Calculated properties

Li2BaSrBr6 in P4/mmm by PET-MAD-S 1.6 (machine-learned potential) => G_VRH 18.54 GPa, modulus of elasticity (Hill average) 46.60 GPa, elastic stiffness constant C11 56.18 GPa, elastic stiffness constant C12 21.09 GPa, elastic stiffness constant C13 18.99 GPa, elastic stiffness constant C33 56.64 GPa
GaSb (gallium antimonide) by GGA-PBE => G_VRH 28.85 GPa, modulus of elasticity (Hill average) 71.25 GPa, elastic stiffness constant C11 72.24 GPa, elastic stiffness constant C12 31.01 GPa, elastic stiffness constant C44 36.14 GPa; vs measured: shear modulus = 34.2 GPa (isotropic average of measured elastic constants), Young's modulus = 76 GPa (cubic, 298 K), C11 = 88.38 GPa (zinc blende, 300 K), C12 = 40.4 GPa (ZnS type, single crystal, adiabatic), C44 = 43.2 GPa (300 K)
Zr3W3Al2C4 in P-3m1 by PET-OMat-S (machine-learned potential) => G_VRH 109.0 GPa, modulus of elasticity (Hill average) 272.1 GPa, elastic stiffness constant C11 306.7 GPa, elastic stiffness constant C12 102.0 GPa, elastic stiffness constant C13 126.8 GPa, elastic stiffness constant C33 297.5 GPa
GaAl2Sb3 in I-4m2 by LDA => G_VRH 32.98 GPa, modulus of elasticity (Hill average) 82.79 GPa, elastic stiffness constant C11 106.2 GPa, elastic stiffness constant C12 22.28 GPa, elastic stiffness constant C13 40.84 GPa